- ordered CdSe₀.₅Te₀.₅ (11-20) surface (space group P3m1, no. 156), 6.8 Å thick layer: HSE06@PBE calculated lowest direct bandgap 2.318 eV
- ordered AlP₀.₂As₀.₆Sb₀.₂ (11-20) surface (space group R3m, no. 160), 4.0 Å thick layer: DFT (LDA) valence band maximum below the vacuum level 5.77 eV
- HfWCN (space group P3m1, no. 156): r²SCAN+SOC electronic DOS in a window of about ±0.4 eV centered on the Fermi energy 0.377 states/eV per atom
- ScInAlN3 (space group P3m1): SevenNet-0+D3(BJ) (machine-learned potential) Hill shear modulus 85.41 GPa, Hill Young's modulus E_H 222.6 GPa, elastic stiffness c11 305.3 GPa, elastic stiffness c12 141.7 GPa, elastic stiffness c13 107.2 GPa, elastic stiffness c33 376.5 GPa
- Ta2NbN3 (space group P-62m): DFT (PBE) (remark: doubtful: it includes the strain energy of another functional's geometry) E_f -1.30 eV/atom
- Ag₂TlInI₄ (space group I422, no. 97): PET-OMAD-S (machine-learned potential) Hill shear modulus 7.74 GPa, Hill Young's modulus E_H 20.79 GPa, maximum phonon frequency at Γ (simulation cell) 132.6 cm^-1, mixing enthalpy with respect to I4/mcm AgTlI₂ and I4/mcm AgInI₂ 0.165 meV per atom, Poisson's ratio ν_H in the Hill approximation 0.343, isotropic aggregate V_P 2.172 km s⁻¹
- ordered W₀.₈Mo₀.₂ (space group R-3m, no. 166), vanadium substitutional on Mo, 1 out of 7: DFT (PBEsol) a-axis lattice constant 4.449 Å, cell parameter along the c axis 13.61 Å, average distance from the dopant site to its 8 nearest neighbors 2.707 Å, atomic volume change ΔΩ/Ω_0 -0.416 %
- ZrN (space group P63/mmc): DFT (PBEsol) mean atomic volume 11.8 Å³ per atom [lab value: ZrN (Fm-3m): volume 11.99 Å³/atom (diffraction)]
- Mn2ZrSnO6 (space group R3): MS2 (remark: not the ground state) largest local magnetic moment (spin contribution) 4.397 Bohr magnetons
- ordered Sc₀.₅In₀.₂₅Al₀.₂₅N (010) surface (space group C2/m, no. 12), 6.4 Å thick layer: DFT (LDA) conduction band minimum below the vacuum level 3.58 eV
- D023 ZrAl₃: DFT (PBEsol) mean atomic volume 17.1 Å³ per atom [lab value: volume 17.34 Å³/atom (diffraction)]
- HfNi₃ (space group P6₃/mmc, no. 194), Zr_Hf, 1 out of 6: DFT (PBEsol) (remark: doubtful: it includes the strain energy of another functional's geometry) substitution energy 0.22 eV
- D024 ThPd₃, neutral Hᵢ, 32 atoms/cell: optB86b-vdW electronic DOS in a window of about ±0.4 eV centered on the Fermi energy 0.230 states/eV per atom
- ordered W₀.₅Mo₀.₅Te₂ (space group P-6m2, no. 187), neutral V_Mo, 24 atoms/cell: rev-vdW-DF2 mean outward displacement of first-shell atoms from the defect site -0.069 Å, maximum displacement of a host atom from its unrelaxed position 0.083 Å
- BiSbSeTe2 (space group R3m), sheet, 3 layers: PBE+D3(BJ) mean distance to the closest neighbouring atom 3.014 Å, thickness between the outermost atoms 26.90 Å, average interlayer distance d 9.879 Å
- ordered W₀.₆Mo₀.₄ (010) surface (space group Fmmm, no. 69), 9.0 Å thick layer: DFT (PBE) surface energy 3.08 J/m2